First-principles data

B3 beryllium sulphide, ε = +2.4% along [111], all other strain components zero by HSE -> theoretical minimum direct band gap 6.495 eV
rock-salt cesium bromide (space group Fm-3m) by GW (G₀W₀@PBE) -> theoretical minimum direct band gap 6.977 eV; vs measured: CsBr (CsCl type, Pm-3m): band gap = 7.3 eV (mostly low-temperature values)
zinc-blende ZnO, biaxially strained by +2.4% in the (001) plane by HSE06@PBE -> theoretical minimum direct band gap 2.336 eV; vs measured: unstrained ZnO (zinc blende, F-43m): band gap = 3.27 eV
InScN<sub>2</sub> (space group P-4m2) by HSE -> theoretical minimum direct band gap 3.030 eV
rock-salt strontium telluride by GW (G₀W₀@PBE) -> theoretical minimum direct band gap 3.669 eV; vs measured: smallest direct gap = 3.6 eV (optical spectroscopy)
InAlP2 (space group P3m1), +1.6% biaxial strain in the (0001) plane, other dimensions held by GW (G₀W₀@PBE) -> theoretical minimum direct band gap 2.196 eV; vs measured: Al0.5In0.5P (alloy, F-43m): smallest direct gap = 2.69 eV (film, 5 K)
α-germanium monotelluride (space group R3m), biaxially strained by -2% in the (0001) plane by r²SCAN -> theoretical minimum direct band gap 0.892 eV
cubic boron arsenide (space group F-43m) by GW (G₀W₀@PBE) -> theoretical minimum direct band gap 4.103 eV; vs measured: smallest direct gap = 4.12 eV (298 K, ellipsometry)